Calculated properties

Crystal, Symmetry, System, experiment, Functional, Remark, Highest-frequency Γ mode without LO–TO splitting [cm⁻¹]
Al2In3As2Sb3, "R3m, rhombohedral", -, -, SevenNet-0+D3(BJ) (machine-learned potential), without LO-TO splitting, 309
β-MoZnO4, -, "+3% strain along [001], no Poisson relaxation", "unstrained MoZnO4 (P2/c): highest zone-centre phonon 878 cm⁻¹ (powder, FT-Raman)", r2SCAN, without LO-TO splitting, 866
Li4Cs2Br5Cl, "I-42m, tetragonal", P = 0.5 GPa, -, HSE06, without LO-TO splitting, 378
SrLi2I4, "C2/m, monoclinic", -, -, HSE06, without LO-TO splitting, 301